Si3 Y4 in I-43d; DFT-LDA; heat of formation: -0.80 eV per atom
Sb3 Se2 Te2 in C2/m, (201) face; r²SCAN+rVV10; work function: 4.41 eV
Pt3 Te8 in R-3; r2SCAN meta-GGA; compression modulus: 48 GPa
nickel(II) niobate (NiNb2O6) in P42/mnm; r2SCAN meta-GGA; maximum local magnetic moment: 1.64 μ_B; magnetisation μ0M: 0.00 T; FM stabilisation energy against the most favourable competing order: -8 meV per magnetic atom
Cu8 Ge1 S12 Sn3 in P1, (-111) face; r2SCAN meta-GGA; surface energy σ: 0.38 J/m^2
ordered Hg0.8Cd0.2Se in I-4m2, (001) face; r²SCAN+rVV10; surface energy σ: 0.26 J/m^2
ZrNi4Sn in F-43m, (100) surface, no spin; DFT (PBEsol); surface energy σ: 1.86 J/m^2
ordered GaSb0.75As0.25 in I-42m; HSE06 hybrid DFT; theoretical VBM–CBM gap: 0.88 eV [observed: GaSb0.75As0.25 (alloy, F-43m): band gap = 0.68 eV (polycrystal, 300 K, optical)]
Ba4 Nb2 O9 in P-62m; HSE06 hybrid DFT; theoretical VBM–CBM gap: 4.92 eV
Na2SrI4 in Cmmm; the study of doping limits (r²SCAN+rVV10, against HSE06's band edges); E_pin(p-type) − E_VBM: 0.95 eV; depth of the n-type pinning level below the bottom of the conduction band: 0.11 eV
Fe1 Ga4 Rh5 in R-3m; r2SCAN meta-GGA; compression modulus: 215 GPa
double perovskite Ba2DySbO6; r2SCAN meta-GGA; average volume per atom: 15.0 Å^3/atom [observed: volume = 14.98 Å³/atom (diffraction)]
Ir1 Na1 O6 Sr2 in P21/c; r2SCAN meta-GGA; maximum local magnetic moment: 0.74 μ_B; magnetisation μ0M: 0.00 T; FM stabilisation energy against the most favourable competing order: -5 meV per magnetic atom
Ge1 Si1 Ti1 in Cmcm; r²SCAN+rVV10; elongation of the equilibrium crystal shape: 1.09; equilibrium crystal shape (ECS) flatness: 1.12; Wulff area ratio A_{hkl}/A_total for the dominant form: 18 %; area-averaged γ of the equilibrium crystal shape (ECS): 1.626 J/m^2; E_f of a 5 nm nanoparticle: -0.317 eV per atom; equilibrium morphology sphericity: 0.95
InN in F-43m, no spin; r²SCAN+rVV10; heat of formation: -0.14 eV per atom [observed: InN (P63mc): formation enthalpy = -4.8 kcal/mol (298 K)]
Ag1 La1 O1 Se1 in P4/nmm; r²SCAN+rVV10; magnetization M: 0.00 μB/atom